Calculated properties

With optB88-vdW, we obtain for MnBi2Te4 [R-3m] a largest spin moment on one atom of 4.281 μB. Experiment gives it an ordered moment of 4.04 μB (for Mn, 10 K, neutron powder diffraction). With DFT-LDA, we obtain for a neutral vacant fluorine site (next to 1 Sn) in Tl4GeSnF12 [P-3m1] (supercell size: 36 atoms) (remark: doubtful) a largest spin moment on one atom of 0.094 μB. Calculations on ScBiFe2O6 [R3] with vdW-DF-cx (remark: not the ground state) yield a largest spin moment on one atom of 4.005 μB. With DFT (PBEsol), we obtain for the (001) surface of rutile CrO2 [P42/mnm] (5.8 Å film) a largest spin moment on one atom of 2.616 μB. With DFT-LDA, we obtain for a (1 1 0) slab of Cs2MoTlF6 [Fm-3m] (6.8-Å-thick slab) a largest spin moment on one atom of 2.460 μB. With DFT (PBEsol), we obtain for a (11-20) slab of Cs2TiPCl [P-6m2] (6.4-Å-thick slab) a largest spin moment on one atom of 0.634 μB. With r2SCAN meta-GGA, we obtain for Cs2CoNiCl6 [P-3m1] a largest spin moment on one atom of 2.603 μB. With PBEsol+U, we obtain for calcite-type FeBO3 a largest spin moment on one atom of 4.269 μB. In the lab, it shows an ordered moment of 4.7 μB (for Fe, 77 K). Calculations on ScBi2FeO6 [R3] with PBE+U yield a largest spin moment on one atom of 4.131 μB. Calculations on Ni2HfTiO6 [R3] with revPBE yield a largest spin moment on one atom of 1.577 μB. With rVV10, we obtain for a sheet of NiBr2 [R-3m] (1L) a largest spin moment on one atom of 1.411 μB. With DFT (PBE), we obtain for a neutral S-on-Ga antisite in a sheet of GaS (36-atom cell) a largest spin moment on one atom of 0.274 μB. Calculations on Na2Mn3O7 [P-1] with r2SCAN meta-GGA yield a largest spin moment on one atom of 2.844 μB. Calculations on KRbCrF6 [F-43m] with DFT (PBE) yield a largest spin moment on one atom of 1.993 μB. With DFT (PBEsol), we obtain for substitutional indium on the tungsten site in a sheet of WSeTe (1-in-12 replacement) a largest spin moment on one atom of 0.078 μB. Calculations on a (0001) slab of hexagonal GdCl3 (4.0-Å-thick slab) with revPBE yield a largest spin moment on one atom of 7.052 μB. With r2SCAN meta-GGA, we obtain for substitutional silicon on the phosphorus site in BP [P63/mmc] (1-in-18 replacement) a largest spin moment on one atom of 0.071 μB. With DFT-LDA, we obtain for a sheet of CdCl2-type NiCl2 [R-3m] (1 layer) a largest spin moment on one atom of 1.391 μB. With DFT (PBE), we obtain for a (11-20) slab of AgCrS2 [R3m] (3.5-Å-thick slab) a largest spin moment on one atom of 2.629 μB. With r2SCAN+rVV10, we obtain for BiCrO3 [R32] a largest spin moment on one atom of 2.443 μB. Experiment gives BiCrO3 (monoclinic distorted perovskite, C2/c) an ordered moment of 2.55 μB (powder, for Cr, neutron diffraction). Calculations on a neutral Al vacancy (3-fold site) in Al2CS [Cm] (under -1.6% of biaxial strain in the (11-20) plane (on the ordered crystal's own axes), 32-atom cell) with DFT (PBEsol) yield a largest spin moment on one atom of 0.189 μB. With DFT-LDA, we obtain for a (11-20) slab of AgCrSeTe [R3m] (5.6-Å-thick slab) a largest spin moment on one atom of 2.853 μB. With DFT (PBE), we obtain for Zn3NiTiSiO8 [R3m] a largest spin moment on one atom of 1.549 μB. With LAK, we obtain for a sheet of CdCl2-type CoCl2 [R-3m] (2 layers) a largest spin moment on one atom of 2.667 μB. With PW91, we obtain for a (1 0 0) slab of K4IrO4 [I4/m] (15.6-Å-thick slab) a largest spin moment on one atom of 1.570 μB. Calculations on the (001) surface of ramsdellite MnO2 [Pnma] (4.6 Å film) with DFT (PBE) (remark: not the ground state) yield a largest spin moment on one atom of 3.028 μB. Calculations on substitutional nitrogen on the oxygen site (2-fold site) in TiO2 [Pnma] (with 12.5% nitrogen) with DFT (PBEsol) (remark: doubtful) yield a largest spin moment on one atom of 0.526 μB. With HSE06 hybrid DFT, we obtain for MnHgSeTe [P3m1] (remark: not the ground state) a largest spin moment on one atom of 4.463 μB. Calculations on a neutral tellurium-on-molybdenum antisite defect in MoSTe [P-3m1] (biaxially strained by +3% in the (0001) plane (ordered-cell indices), supercell of 24 atoms) with DFT (PBE) yield a largest spin moment on one atom of 0.002 μB. With DFT (PBE), we obtain for Co2TiSnO6 [R3] a largest spin moment on one atom of 2.634 μB. Calculations on a (1 1 0) slab of VNiSi [F-43m] (7.8-Å-thick slab) with DFT (PBE) yield a largest spin moment on one atom of 0.000 μB. With DFT (PBE), we obtain for Al11GeH36 [C2/m] (remark: doubtful: the moment doesn't fit the electron count, so bands are partly filled on this k-mesh) a largest spin moment on one atom of 0.046 μB.